barium scandium tin oxide (Ba₂ScSnO₆) (space group Fm3̄m) was studied in PET-OMat-S (machine-learned potential), where its mean atomic volume equals 14.9 Å3/atom. magnesium hafnium zirconium nitride (Mg₂HfZrN₄) (space group P2/m) was studied in PBEsol, where its softest optical mode frequency at q = 0 (negative if unstable) equals 109.0 cm⁻¹. Within PBEsol, indium telluride (InTe) (space group Fm3̄m) is found to have an average DOS within approximately ±0.2 eV of the Fermi level of 0.461 states/eV per atom and a mean Fermi speed of 10.11 10⁵ m/s. SiSe (space group C2/m) was studied in rVV10, where its average DOS within approximately ±0.2 eV of the Fermi level equals 0.065 states/eV per atom. Within HSE06, Ga₄Al₄P₅As₃ (space group Pmm2) is found to have a strong optical absorption onset E_onset at 10 μm⁻¹ of 3.366 eV, a 589 nm reflectivity of 26.94 %, a refractive index at a wavelength of 589 nm of 3.158, an optical constant k at λ = 589 nm of 0.001, a refractive index at a wavelength of 193 nm of 2.065 and an optical constant k at λ = 193 nm of 2.939. Within HSE06+D3(BJ), molybdenum vanadium sulfide (Mo₃VS₈) (space group P6̄m2) ((0001) biaxial strain, ε = -1.5%) is found to have a maximum local spin moment of 1.113 μB. C6H3Cl3 (space group C2/c) was studied in HSE06+D3, where its calculated electronic band gap equals 4.88 eV. Within EAM (force field), the Co-Au-Al compound CoAuAl (space group F4̄3m) (remark: not the ground state) is found to have an elastic constant C11 of 113.8 GPa, an elastic constant C12 of 107.6 GPa and an elastic constant C44 of -19.69 GPa. copper indium selenide (CuInSe₂) (space group R3m) was studied in PET-OMat-S (machine-learned potential), where its mean atomic volume equals 25.3 Å3/atom. In experiments on CuInSe2 (I-42d), the volume is 24.30 Å³/atom (293 K, diffraction). Cd₅Hg₂STe₆ (space group Cm) ((001) biaxial strain, ε = +2.4%) was studied in B3LYP, where its calculated electronic band gap equals 1.07 eV. Within SevenNet-l3i5 (machine-learned potential), Zr₂OF₅ (space group I4/mmm) is found to have a GH of 38.34 GPa, an aggregate Young's modulus Y (VRH) of 102.9 GPa and a Poisson's ratio (Voigt–Reuss–Hill average) of 0.342. the V-Ru compound V₅Ru (space group P4/mmm) was studied in SevenNet-0 (machine-learned potential), where its GH equals 32.21 GPa, its aggregate Young's modulus Y (VRH) equals 91.73 GPa, its elastic constant C11 equals 263.3 GPa, its elastic constant C12 equals 181.4 GPa, its elastic constant C13 equals 166.0 GPa and its elastic constant C33 equals 256.3 GPa. C5H5NTe3 (space group P-1) was studied in r2SCAN+D3(BJ), where its D_calc equals 3.691 g/cc, its mean nearest-neighbour (NN) spacing equals 1.398 Å, its lattice parameter along the a axis equals 4.431 Å, its unit cell dimension b equals 7.211 Å, its c-axis lattice parameter equals 13.60 Å and its average first-shell bond length around the Te site equals 1.971 Å. the Cr-Fe-Ni compound CrFe₂Ni₅ (space group I4/mmm) ((001) biaxial strain, ε = -2%) was studied in optB86b-vdW (remark: doubtful), where its net spin moment equals 0.63 μB per atom. Within PBEsol, Y2GaAl4Si (space group Amm2) (-0.75% biaxial strain in the (001) plane) is found to have a mean atomic volume of 18.5 Å3/atom. beryllium tin lead arsenide (Be₂SnPbAs₄) (space group I4̄) (at p = 3 GPa) was studied in PET-MAD-S 1.6 (machine-learned potential), where its mean atomic volume equals 21.8 Å3/atom. CaWAs3 (space group C2/m) was studied in PBEsol, where its calculated electronic band gap equals 0.00 eV. Within EAM (force field), the Pd-Au compound Pd₄Au₅ (space group I4/mmm) (remark: without LO-TO splitting) is found to have a maximum zone-center phonon frequency (no LO-TO splitting) of 157 cm⁻¹. Within LDA, thallium tin chloride (Tl₂SnCl₆) (space group Fm3̄m) ((001) biaxial strain, ε = -1.5%) is found to have a mean atomic volume of 24.5 Å3/atom. Experiment gives unstrained Tl2SnCl6 (Fm-3m) a volume of 27.53 Å³/atom (diffraction). Within v2-sregTM, rhenium palladium silicide (RePd₅Si) (space group P4/mmm) is found to have an average DOS within approximately ±0.2 eV of the Fermi level of 0.709 states/eV per atom, an electron spin polarization in an energy window around EF of 45.00 % and a maximum local spin moment of 1.913 μB. the Rh-Li compound Rh₃Li₂ (space group R3̄m) was studied in optB86b-vdW (remark: doubtful: it includes the strain energy of another functional's geometry), where its ΔHf equals -0.01 eV/atom. Within HSE12, barium lutetium ruthenium oxide (Ba₂LuRuO₆) (space group Fm3̄m) (initial structure: R3̄) (remark: not the ground state) is found to have a net spin moment of 0.30 μB per atom. C₂₂H₁₄N₂ (space group P2₁/c) (at p = 6 GPa) was studied in HISS, where its calculated electronic band gap equals 2.67 eV. Within HSE06, NbRu2Al3 (space group P4/mmm) (+3.38% shear strain between [001] and [100]) is found to have an average DOS within approximately ±0.2 eV of the Fermi level of 0.329 states/eV per atom. Within HSE06, Sr2TeSeV4O16 (space group C2/m) (+1% uniaxial strain along [100]) is found to have a calculated minimum direct band gap of 2.547 eV. Within MGGAC, scandium titanium oxide (Sc₃TiO) (space group Pm3̄m) (remark: not the ground state; doubtful: differences from other cells or methods may come from unequal k-meshes, smearings or other settings) is found to have a maximum local spin moment of 1.378 μB. Within r²SCAN, Th4N2As2SO (space group C222) is found to have a D_calc of 8.972 g/cc, a mean nearest-neighbour (NN) spacing of 2.572 Å, a lattice parameter along the a axis of 5.758 Å, a unit cell dimension b of 12.86 Å, a c-axis lattice parameter of 5.769 Å and a mean bond length between the As site and its 20 nearest neighbours of 3.713 Å. the Ca-In compound Ca₂In (space group P6̄2m) was studied in r²SCAN (remark: doubtful), where its average DOS within approximately ±0.2 eV of the Fermi level equals 0.482 states/eV per atom. the Eu-Pt compound EuPt (space group P6₃/mmc) was studied in r²SCAN, where its mean atomic volume equals 25.6 Å3/atom. Within WC, silver rhodium selenide (AgRhSe₂) (space group R3̄m) is found to have an average DOS within approximately ±0.2 eV of the Fermi level of 0.393 states/eV per atom and a mean Fermi speed of 2.647 10⁵ m/s. Within PET-OMat-S (machine-learned potential), Cd₃HgSe₂Te₂ (space group Amm2) (remark: without LO-TO splitting) is found to have a maximum zone-center phonon frequency (no LO-TO splitting) of 158 cm⁻¹. Within PET-OMat-S (machine-learned potential), the Ag-Pd-Sn compound AgPdSn (space group F4̄3m) (constrained to the AgAuSn lattice) is found to have a GH of 6.94 GPa, an aggregate Young's modulus Y (VRH) of 20.00 GPa, an elastic constant C11 of 65.16 GPa, an elastic constant C12 of 52.45 GPa, an elastic constant C44 of 7.36 GPa and a Poisson's ratio (Voigt–Reuss–Hill average) of 0.441.